CsTm2Cu3Se5 (Cmcm): calculated and measured properties

Volume. Calculations give 23.23 Å³/atom with r²SCAN and 22.85 Å³/atom with r²SCAN+rVV10. In the lab it is 23.43 Å³/atom (diffraction).